Simulation summary

According to HSE06@PBE, NaZnCO$_{3}$F [P$\bar{6}$m2, no. 187] has a calculated VBM–CBM gap of 3.88 eV. According to PBE, KScSn$_{2}$O$_{6}$ (potassium scandium tin oxide) [Pmm2, no. 25] (-1.5% biaxial strain in the (010) plane) has an electron effective mass m* of 0.30 m₀. According to PET-OMat-S (machine-learned potential), intermetallic PtPd$_{2}$ [Immm, no. 71] has a formation enthalpy of -0.03 eV atom⁻¹. According to PET-OMat-S (machine-learned potential), Ga$_{3}$P$_{2}$As [P3m1, no. 156] (+2.25% uniaxial strain along [0001], other dimensions held) has an E(ε) − E(0) of 4.948 meV per atom and a σ (uniaxial, tension positive) of 3.171 GPa. At the r2SCAN level, intermetallic HfNi$_{4}$Sn [F$\bar{4}$3m, no. 216] (+1% biaxial strain in the (001) plane) shows a DOS near E$_{F}$ (about ±0.2 eV) of 0.826 states/eV per atom, an E(ε) − E(0) of 2.009 meV per atom and a mean in-plane stress σ$_{∥}$ (positive = tensile) of 2.480 GPa. At the MACE-MPA-0 (machine-learned potential) level, intermetallic Ti$_{3}$TaCo$_{12}$ [R$\bar{3}$m, no. 166] (+2.4% biaxial strain in the (0001) plane) shows a volume per atom of 12.2 Å³ per atom. According to PBEsol, vacancy-ordered double perovskite cesium tellurium chloride (at 1 GPa) has a volume per atom of 29.4 Å³ per atom. In experiments on Cs2TeCl6 (Fm-3m) at ambient pressure, the volume is 31.69 Å³/atom (diffraction). At the PBE level, Cs2ClBr [C2/m] (+0.8% biaxial strain in the (001) plane) shows a longest Br bond length in the first coordination shell of 3.693 angstrom and a lattice strain Δd/d$_{0}$ of the (001) planes of -0.641 %. According to PBE+D3(BJ), ZrPt$_{3}$Se$_{8}$ (zirconium platinum selenide) [C2/m, no. 12] (-3% uniaxial strain along [001]) has a volume per atom of 21.2 Å³ per atom. At the r2SCAN level, W3Mo5N8 [P-6m2] (-0.75% uniaxial strain along [0001]) shows a calculated VBM–CBM gap of 0.00 eV. According to r²SCAN+rVV10, intermetallic Sr$_{5}$Al$_{9}$ [R$\bar{3}$m, no. 166] (+2% biaxial strain in the (0001) plane) has a DOS near E$_{F}$ (about ±0.4 eV) of 0.404 states/eV per atom. According to PBE, La$_{2}$NiZnS$_{6}$ (lanthanum nickel zinc sulfide) [R$\bar{3}$, no. 148] (+1% biaxial strain in the (0001) plane) has a lattice strain Δd/d$_{0}$ of the (0001) planes of -1.208 %. At the PET-OMat-S (machine-learned potential) level, GeSi$_{2}$O$_{6}$ [C2, no. 5] shows a volume per atom of 13.6 Å³ per atom. At the r2SCAN level, InVNAs [P3m1, no. 156] shows a DOS near E$_{F}$ (about ±0.2 eV) of 0.451 states/eV per atom, a spin polarization near the Fermi level of 37.46 % and a maximum spin magnetic moment on a single atom of 1.325 Bohr magnetons. At the PET-OMat-S (machine-learned potential) level, MgAc4HgGe2 [R-3m] shows a lowest ω$_{opt}$(Γ) (< 0 if imaginary) of 37.38 cm⁻¹. At the PBE level, Hf2ZrTi3H6 [Pm] (+1.2% uniaxial strain along [001]) shows an a of 5.645 angstrom, a lattice parameter b of 3.111 angstrom, a unit-cell edge length c of 7.859 angstrom, a mass per unit volume of 7.218 g/cm^3, a mean distance to the closest neighbouring atom of 1.922 angstrom and a shortest H–neighbor distance in the first coordination shell of 1.872 angstrom. According to PBE, tetragonal barium titanate [P4mm, no. 99] (-3% uniaxial strain along [001]) has a lowest ω$_{opt}$(Γ) (< 0 if imaginary) of -184.7 cm⁻¹, an average high-frequency dielectric constant of 6.076, a static refractive index n(0) averaged over directions of 2.465 and a birefringence n$_{∥}$ − n$_{⊥}$ relative to the optic axis of -0.177. As measured, unstrained BaTiO3 (P4mm) has an electronic permittivity of 5.4, a refractive index of 2.4 (average index) and a size of the birefringence of 0.064 (single crystal, at 600 nm). At the SevenNet-l3i5 (machine-learned potential) level, WSiC$_{2}$ [P3m1, no. 156] shows a formation enthalpy of 0.16 eV atom⁻¹. According to PBE+D3, CdHgZn$_{2}$S$_{4}$ (cadmium mercury zinc sulfide) [P3m1, no. 156] has a calculated min. direct gap of 0.788 eV. At the PET-OMat-S (machine-learned potential) level, TiW$_{2}$NbO$_{8}$ (titanium tungsten niobium oxide) [Pmmm, no. 47] (remark: doubtful: it relaxed to a cell whose proportions differ from the given one's by over 8%; without LO-TO splitting) shows a maximum zone-center phonon frequency (no LO-TO splitting) of 762 cm⁻¹. According to PBE, GaVC2 [P63mc, No. 186] has a lowest ω$_{opt}$(Γ) (< 0 if imaginary) of 81.09 cm⁻¹. According to rigid-ion Morse (force field), Cu2ZnSnO4 [P-3m1] (-1.5% biaxial strain in the (0001) plane) has a volume per atom of 12.9 Å³ per atom. At the PET-OMat-S+D3(BJ) (machine-learned potential) level, 4H-zinc sulfide (+1.5% biaxial strain in the (0001) plane) shows an E(ε) − E(0) of 4.101 meV per atom and a mean in-plane stress σ$_{∥}$ (positive = tensile) of 2.234 GPa. According to WC, Cs$_{2}$FeGaS$_{4}$ (cesium iron gallium sulfide) [C2, no. 5] (+3% biaxial strain in the (001) plane, other dimensions held) has a calculated VBM–CBM gap of 0.78 eV. According to PBE, a 2D sheet of InSbTe$_{3}$ (-1.5% biaxial strain in its plane) has a calculated VBM–CBM gap of 0.21 eV. At the PBE level, YCo$_{4}$B (yttrium cobalt boride) [P6/mmm, no. 191] (no spin) shows a DOS near E$_{F}$ (about ±0.4 eV) of 1.488 states/eV per atom and an energy relative to the ferromagnetically initialized state of 61.46 meV per Co atom. At the r2SCAN level, SnGeSi4 [P3m1] shows a volume per atom of 22.8 Å³ per atom. According to PBE+D3(BJ), WMoTe$_{4}$ (tungsten molybdenum telluride) [P$\bar{6}$m2, no. 187] has a calculated VBM–CBM gap of 0.63 eV. At the PET-OMat-S (machine-learned potential) level, intermetallic MoRu [P$\bar{6}$m2, no. 187] (at 7.5 GPa) (remark: without LO-TO splitting) shows a maximum zone-center phonon frequency (no LO-TO splitting) of 192 cm⁻¹. According to EAM (force field), intermetallic CoPd$_{2}$Ni$_{3}$ [Amm2, no. 38] (-3.6% biaxial strain in the (001) plane) has an E(ε) − E(0) of 16.81 meV per atom and a mean in-plane stress σ$_{∥}$ (positive = tensile) of -6.683 GPa. According to PET-OMat-S+D3(BJ) (machine-learned potential), SnSi$_{7}$C$_{8}$ [P3m1, no. 156] has a formation enthalpy of -0.10 eV atom⁻¹. At the PBE+D3(BJ) level, NiIrCl$_{6}$ (nickel iridium chloride) [C2, no. 5] (-3% uniaxial strain along [100]) shows a DOS near E$_{F}$ (about ±0.2 eV) of 0.637 states/eV per atom, a spin polarization near the Fermi level of 83.09 %, a maximum spin magnetic moment on a single atom of 1.132 Bohr magnetons, an E(ε) − E(0) of 4.295 meV per atom and a σ (uniaxial, tension positive) of -1.971 GPa.